DFT results

Q: What does HSEsol give for a sheet of GeRhTe3?
A: The ionization potential is 5.3 eV.

Q: What does r2SCAN+rVV10 give for Hf2PtNiSi2 (11-20) (R3m) (8.3 Å thin film)?
A: The ionization potential is 4.2 eV.

Task: estimate the r2SCAN+D3(BJ) result for RbGeO6I (11-20) (P312) (10.1 Å thin film).
Answer: ionization potential 6.6 eV

Task: estimate the r²SCAN result for Y2GeSb (001) (Cmcm) (4.1 Å thin film).
Answer: ionization potential 3.5 eV

Task: estimate the HSE06+D3(BJ) result for a sheet of Zr3VS8 (R-3m) (2 layers).
Answer: ionization potential 6.8 eV

Q: What does HISS give for AuBiO2 (110) (P21/m) (9.2 Å thin film)?
A: The ionization potential is 6.7 eV.

Q: What does rev-vdW-DF2 give for an ultrathin sheet of CdCl2 (R-3m) (5 ML)?
A: The ionization potential is 8.1 eV.

Task: estimate the r²SCAN result for the (100) surface of Cs2IrCl4Br2 (I4/mmm) (3.7 Å film).
Answer: ionization potential 6.1 eV

Task: estimate the r²SCAN result for rhombohedral KO3I (11-20) (R3m) (9.2 Å thin film).
Answer: ionization potential 6.3 eV

Q: What does r²SCAN give for ZrTiO4 (110) (I41md) (7.1 Å thin film)?
A: The ionization potential is 7.8 eV.

Q: What does r2SCAN+D3(BJ) give for an ultrathin sheet of Bi2In2Sb2Te9 (Cm) (1 monolayer) (remark: doubtful)?
A: The ionization potential is 5.2 eV.

Q: What does GGA-PBEsol give for SnGe (001) (P21) (film thickness: 15.1 Å, termination: H)?
A: The ionization potential is 4.8 eV.

Task: estimate the r2SCAN+D3(BJ)-ATM result for the (001) surface of LaVO4 (I41/a) (8.9 Å film).
Answer: ionization potential 7.1 eV

Q: What does MS-PBEl give for a (110) thin film of Au4Si (~8 Å thick, outermost Au replaced by Cu)?
A: The ionization potential is 4.7 eV.

Q: What does r2SCAN+rVV10 give for a sheet of Te2As2S (R-3m) (1 layer)?
A: The ionization potential is 5.0 eV.

Task: estimate the r2SCAN+rVV10 result for the (010) surface of Ba2SrSn2Sb4 (C2/m) (10.7 Å film).
Answer: ionization potential 3.3 eV

Task: estimate the HSE result for a neutral Ti-on-Hf antisite in a sheet of HfTiSnS6 (36-atom cell) (remark: doubtful).
Answer: ionization potential 7.0 eV

Q: What does HISS+SOC give for Zn5SSe2Te2 (100) (I-4m2) (8.2 Å thin film)?
A: The ionization potential is 5.9 eV.

Task: estimate the HSE result for the (100) surface of K3InBr4 (I4/mmm) (9.8 Å film).
Answer: ionization potential 5.2 eV

Q: What does GAM give for the (11-20) surface of YScCTe (P63mc) (5.5 Å film)?
A: The ionization potential is 4.1 eV.

Q: What does GGA-PBEsol give for SrTe3 (100) (P-421m) (3.9 Å thin film)?
A: The ionization potential is 4.5 eV.

Q: What does PBEsol+D3(BJ) give for an ultrathin sheet of Bi4Sb2S2Te7 (remark: doubtful)?
A: The ionization potential is 5.4 eV.

Q: What does r2SCAN+rVV10 give for Pb3Zn2S2Te3 (010) (Cm) (6.1 Å thin film)?
A: The ionization potential is 5.2 eV.

Q: What does LDA give for CdS (010) (Pmmn) (12.7 Å thin film)?
A: The ionization potential is 6.1 eV.
Experimentally, CdS (P63mc) has an ionisation energy of 7.26 eV (photoemission).

Q: What does r2SCAN+D4 give for InGaNAs (110) (Pmc21) (16.4 Å thin film)?
A: The ionization potential is 5.3 eV.

Task: estimate the AM05 result for In2Al3Sb5 (100) (I-4m2) (6.7 Å thin film).
Answer: ionization potential 4.6 eV

Task: estimate the rMS-RPBEl result for an ultrathin sheet of TiCl2.
Answer: ionization potential 4.1 eV

Q: What does r²SCAN give for Ga5PAs4 (100) (I-4m2) (4.0 Å thin film)?
A: The ionization potential is 5.5 eV.

Task: estimate the HLE16 result for a sheet of W3S4Te2 (Cm) (2 layers) (remark: doubtful).
Answer: ionization potential 4.4 eV

Task: estimate the GGA-PBEsol result for a sheet of TlHCl2 (P21/m) (1 layer).
Answer: ionization potential 6.8 eV

Task: estimate the HSE result for the (010) surface of BaCaCdAs2 (Cmc21) (8.8 Å film).
Answer: ionization potential 2.7 eV

Q: What does GGA-PBEsol give for Cs3H2F (110) (I4/mmm) (12.2 Å thin film)?
A: The ionization potential is 3.0 eV.